Simulation summary

Sr3GeO (space group Imma) by r²SCAN → hole mass (harmonic mean over directions) 0.130 m_e, highest zone-centre vibration of the computed cell 348.6 cm⁻¹
Al2InAs3 (space group Imm2), under an applied pressure of 4 GPa by r²SCAN → lowest optical phonon at the zone centre (negative if imaginary) 67.17 cm⁻¹, mean lattice thermal conductivity at 300 K 26.39 W/(m K), mean lattice thermal conductivity at 300 K with a single isotope of each element 26.44 W/(m K)
Al5P4Sb (space group R3m), biaxial ε∥ = +1%, (0001) plane by GGA-PBEsol → volume 22.3 Å³/atom
PtPO2F6 (space group Cmmm) by r2SCAN+D3(BJ) → formation energy -1.37 eV/atom
AlWN3 (space group P21/m) by GGA-PBEsol → bulk modulus 55 GPa
GaRhBa (space group P4/nmm) by GGA-PBEsol → density of states within about 0.2 eV of the Fermi level 0.385 states/eV per atom, shear modulus (Hill average) 17.36 GPa, Young's modulus (Hill average) 43.21 GPa, elastic constant C11 91.81 GPa, elastic constant C12 35.05 GPa, elastic constant C13 13.82 GPa
FeRuBaS6 (space group P-6m2) by HSE06 → formation energy -0.46 eV/atom
alpha-AgGaO2 (space group R-3m) by HSE06 → volume 12.0 Å³/atom; vs measured: AgGaO2 (Pna21): volume 13.59 Å³/atom (293 K, diffraction)
NiAs-type scandium monotelluride by GGA-PBEsol (remark: without LO-TO splitting) → highest zone-center phonon frequency 228 cm-1
GaVO4 (gallium vanadate) (space group I-4) by HSE12 → computed band gap 5.62 eV
InAg3 (space group P-6m2), at the lattice parameters of Ag3Al by rSCAN → computed band gap 0.00 eV
In3Au6Nb2Ta (space group Cmmm) by PET-OMAD-S (machine-learned potential) → shear modulus (Hill average) 19.31 GPa, Young's modulus (Hill average) 54.96 GPa, Poisson's ratio (Hill average) 0.423, longitudinal speed of sound in a polycrystal 3.164 km/s, transverse speed of sound in a polycrystal 1.157 km/s, elastic Debye temperature 148.8 K